Computed values

1. orthorhombic aluminium tantalate (space group Cmmm): DFT (PBEsol) electron effective mass 0.80 m_0
2. monoclinic silver plumbite (space group C2/c), -3% equibiaxial strain in (001): DFT (r2SCAN) volume 17.2 A^3/atom; vs measured: unstrained Ag2PbO2 (C2/c): volume = 17.30 Å³/atom (diffraction)
3. Ga2AlNP2 (space group Imm2): DFT (PBEsol) electron effective mass 0.11 m_0
4. tetragonal ordered Sn₀.₁Si₀.₄Ge₀.₅ (space group I4̄m2), -1.2% equibiaxial strain in (001): GFN1-xTB (tight binding) lowest optical phonon frequency at Γ (imaginary shown as negative) 36.14 cm⁻¹